Simulation summary

AgBi$_2$S$_3$Br in P2$_1$/m, No. 11, ε_[100] = -1.2%, uniaxial by DFT-HSE06 → computed band gap E$_g$ 1.32 eV
GeSe$_2$, ultrathin sheet, under an in-plane biaxial strain of +3.2% by PET-MAD-S 1.6 (machine-learned potential) → strain energy 21.98 meV per atom, mean in-plane 2D stress (positive = tensile) 2.726 N/m
ZnIn2Se4 in Aem2 by HSE06@PBE → computed minimum direct band gap 1.763 eV; vs lab value: ZnIn2Se4 (alloy, I-42m): smallest direct gap = 1.82 eV
LaLi$_2$In in Fm-3m, No. 225, pressure: 1 GPa by PET-OMat-S (machine-learned potential) → volume 22.0 A^3/atom
rock-salt AgF by DFT-PBEsol → crystallographic density D$_x$ 7.248 g/cc, average nearest-neighbor distance 2.440 Å, a 4.881 Å, average distance from the Ag site to its 6 nearest neighbors 2.440 Å; vs lab value: density = 7.076 g/cm³ (rock salt (B1)), a = 4.92 Å (rocksalt, 298 K)
InBAs2 in R3m by PET-OMat-S (machine-learned potential) → formation energy per atom 0.26 eV per atom
ordered Ta$_{0.5}$Nb$_{0.5}$C in P4/mmm, No. 123 by DFT-r2SCAN → density of states within about 0.2 eV of the Fermi energy 0.321 states/eV per atom, average Fermi velocity 9.045 10⁵ m/s
6R-CaSi2 in R-3m by revPBE → volume 22.3 A^3/atom; vs lab value: CaSi2 (P-3m1): volume = 22.25 Å³/atom (diffraction)
ZrTiC2 in P4/mmm by DFT-PBE → bulk elastic modulus 228 GPa
NiMnV2O7 in C2 by SevenNet-l3i5 (machine-learned potential) (remark: without LO-TO splitting) → maximum zone-center phonon frequency (no LO-TO splitting) 842 cm-1
orthorhombic Ca$_2$Si in Pnma, No. 62, +5.4% [100]/[010] shear strain by PBE+D3(BJ) (remark: without LO-TO splitting) → maximum zone-center phonon frequency (no LO-TO splitting) 272 cm-1
ordered W$_{0.5}$Mo$_{0.5}$Se$_{1.5}$Te$_{0.5}$ in P3m1, No. 156, ε$_{biax}$ = -1.2% in the (0001) plane by r2SCAN+D3(BJ) → volume 21.3 A^3/atom